DFT results

| compound | symmetry | system | experiment | method | calculated band gap [eV] |
|---|---|---|---|---|---|
| cubic TiSrO3 | Pm-3m | at 4 GPa | TiSrO3 (Pm-3m) at ambient pressure: band gap 3.2 eV (powder, photoelectrochemical photocurrent spectrum) | GW (G0W0@PBE) | 3.37 |
| rhombohedral ordered ScIn0.5Ga0.5O3 | R3 | - | - | DFT-PBEsol | 3.24 |
| MgSn2TeO6 | Fm-3m | - | - | HSEsol | 3.18 |
| hexagonal SiO2 | P6_222 | - | SiO2 (quartz, P3121): band gap 9.0 eV (approximate) | PBE0@PBE | 8.14 |
| ScGaO3 | R32 | - | - | DFT (LDA) | 3.84 |
| orthorhombic FeNi | Pmmn | -1% biaxial strain in the (001) plane | - | DFT (LDA) | 0.00 |
| Cd3BN3 | P4/mmm | on the lattice of Mn3BN3 | - | HSE03 | 0.00 |
| orthorhombic ZrWNb2Se8 | Imm2 | - | - | PBE+D3(BJ) | 0.00 |
| calcite-type ZnCO3 | - | -2.4% uniaxial strain along [0001] | - | HSE06@PBE | 5.93 |
| spinel Cr2CoO4 | Fd-3m | - | band gap 2.5 eV (single crystal, 10 K, optical conductivity onset from reflectivity) | HSEsol | 3.58 |
| TiSiO4 | Cmmm | - | - | HSEsol | 2.58 |
| AlAs | - | - | band gap 2.15 eV (zincblende, 300 K, indirect) | GW (G0W0@PBE) | 2.02 |
| GaOCl | - | 2D form | - | HSE06@PBE | 2.45 |
| K2Zn6O7 | P42/mnm | -1.6% biaxial strain in the (001) plane | - | HSE06@PBE | 2.63 |
| hexagonal BN | - | +1.5% biaxial strain in the (0001) plane | unstrained BN (hexagonal layered, P63/mmc): band gap 6.08 eV (two-photon excitation spectroscopy) | DFT (LDA) | 3.24 |
| monoclinic Cd3Sn3SeS2Te3 | Cm | - | - | rVV10 | 0.00 |